DFT (LDA) gives In7NP6 [Imm2] (+3.6% shear strain between [010] and [001]) a calculated band gap of 0.00 eV.
DFT (PBEsol) gives NiFeP [Pm] a largest spin moment on one atom of 2.089 μB.
DFT (PBE) predicts that CuAu-ordered Ga2AsSb [P-4m2] (-0.5% uniaxial strain along [001]) has a lattice constant a of 4.242 Å, a lattice constant c of 5.957 Å, a density of 5.206 g/cm³, a mean distance to the nearest neighbour of 2.564 Å, a shortest distance from Sb to its first shell of neighbours of 2.651 Å and a longest distance from Sb to its first shell of neighbours of 2.651 Å.
DFT (PBEsol) predicts that Ta2Zr3C5 [P-6m2] has a density of states within about 0.2 eV of the Fermi level of 0.551 states/eV per atom.
PET-MAD-S 1.6 (machine-learned potential) predicts that Hg4CdSe5 [I-4m2] has a formation energy of -0.36 eV per atom.
DFT (r2SCAN) predicts that Nb2Si3C4Ge [R3m] has a calculated band gap of 0.00 eV.
PET-OMat-S (machine-learned potential) predicts that Cu5Ni3Pt2 [C2/m] (-1.5% uniaxial strain along [100]) has a volume of 12.2 Å³ per atom.
Experiment gives unstrained LiH (Fm-3m) a volume of 8.45 Å³/atom (diffraction). DFT (PBEsol) predicts that LiH [Fm-3m] (-0.8% uniaxial strain along [111]) has a volume of 7.8 Å³ per atom.
DFT (PBEsol) gives TiHfB2 [Pmc2_1] (-3% biaxial strain in the (001) plane) a density of states within about 0.2 eV of the Fermi level of 0.490 states/eV per atom, an energy relative to the unstrained cell of 32.43 meV/atom and a mean in-plane stress, positive in tension of -15.62 GPa.
PBE+U predicts that NiRb6O4 [P6_3mc] has a volume of 22.5 Å³ per atom.
PW91 gives TaRuO4 [Cmmm] a density of states within about 0.2 eV of the Fermi level of 0.621 states/eV per atom.
As measured, unstrained Mo0.5W0.5S2 (alloy, P63/mmc) has a smallest direct gap of 1.86 eV (300 K, A exciton transition energy, exciton binding not added). GFN1-xTB (tight binding) gives MoWS4 [P-6m2] (+1.2% biaxial strain in the (0001) plane) (remark: doubtful: it relaxed to a cell whose proportions differ from the given one's by over 8%) a calculated smallest direct gap of 0.991 eV.